Simulation summary

Within SevenNet-l3i5 (machine-learned potential), a (112̄0)-oriented rhombohedral CoIrSi₄ surface (No. 166) (slab thickness = 5.8 Å) is found to have a surface energy σ of 1.35 J/m^2.
orthorhombic AlCuTa₂ (No. 47) was studied in GGA-PBE (remark: without LO-TO splitting), where its highest Γ-point phonon frequency equals 341 cm-1.
Within rSCAN, a (010) film of HfZrO4 (about 10 Å thick (on the ordered crystal's own axes), with Se for the outermost O) is found to have a valence band maximum below the vacuum level of 6.83 eV.
Within HSE06@PBE, N at the O position (site 1 of 2) in rhombohedral ordered Ga₀.₅Al₁.₅O₃ (No. 146) (site fraction 1/24) is found to have a calculated largest spacing between adjacent energy levels near the Fermi level of 3.148 eV, a calculated gap between the highest occupied and lowest unoccupied levels of 2.717 eV, a total magnetization of the cell of 1 μ_B and a maximum spin magnetic moment on a single atom of 0.265 μ_B. Experiment gives Ga0.5Al1.5O3 (alloy, R-3c) a band gap of 7.88 eV (film, XPS energy-loss onset).
A neutral C vacancy in Ti4CN3 (Cmmm) (32-atom cell) was studied in GGA-PBE, where its DOS within ~0.4 eV of E_F equals 0.390 states/eV per atom.
hexagonal AgScSn (No. 189) was studied in GGA-PBEsol, where its a-axis length equals 7.067 angstrom, its c-axis lattice parameter equals 4.300 angstrom, its density ρ equals 7.275 g cm⁻³, its mean distance to the closest neighbouring atom equals 2.816 angstrom and its mean nearest-neighbour (NN) distance of silver for a coordination number of 12 equals 3.077 angstrom. Experiment gives it a = 7.082, c = 4.339 Å (293 K, diffraction).
A sheet of HfS₂Se₂Sn was studied in GGA-PBEsol, where its DOS within ~0.4 eV of E_F equals 0.259 states/eV per atom.
trigonal In₆SSe₂Te₃ (No. 156) was studied in PET-OMat-S+D3(BJ) (machine-learned potential), where its Voigt–Reuss–Hill shear modulus equals 13.12 GPa, its Hill-averaged Young's modulus equals 33.87 GPa, its elastic stiffness coefficient c11 equals 57.66 GPa, its elastic stiffness coefficient c12 equals 20.85 GPa, its elastic stiffness coefficient c13 equals 14.77 GPa and its elastic stiffness coefficient c33 equals 35.58 GPa.
a (0001)-oriented trigonal In₃Pd₂ surface (No. 164) (slab thickness = 5.6 Å) was studied in GGA-PBE, where its vacuum work function equals 4.25 eV.
Within GGA-PBE, the neutral C vacancy (next to 4 Ta) in trigonal C₂SiTa (No. 156) (32-site supercell, all Δμ = 0 relative to the elemental phases) is found to have a defect formation energy of 0.47 eV.
Within GGA-PBEsol, a neutral H interstitial in α-quartz GeO2 (P3221) (27-atom cell, Ge-rich) (remark: doubtful) is found to have a defect formation energy of 1.05 eV.
Within GGA-PBE, a (112̄0)-oriented trigonal ordered Mg₀.₅Zn₀.₅O surface (No. 156) (slab thickness = 8.2 Å) is found to have a calculated band gap E_g of 2.08 eV. Experiment gives Mg0.5Zn0.5O (alloy, P63mc) a band gap of 4.5 eV (film).
a (101̄0)-oriented rhombohedral Ag₄Sb₂Sr surface (No. 166) (slab thickness = 5.4 Å) was studied in GGA-PBEsol (remark: doubtful), where its DOS within ~0.2 eV of E_F equals 0.492 states/eV per atom.
a (101̄1)-oriented t-Te surface (slab thickness = 9.5 Å) was studied in r²SCAN, where its valence band maximum below the vacuum level equals 4.61 eV. In the lab, Te (P3121) shows an ionisation energy of 4.9 eV (photoemission threshold).
Within GGA-PBEsol, CuAu-ordered In₀.₅Ga₀.₅Sb (No. 115) is found to have a volume of 31.6 Å³/atom.
Within MACE-MPA-0 (machine-learned potential), trigonal BInP₂ (No. 156) is found to have a wavenumber of the lowest-lying optical phonon at the Brillouin zone centre (negative if imaginary) of 87.02 cm-1.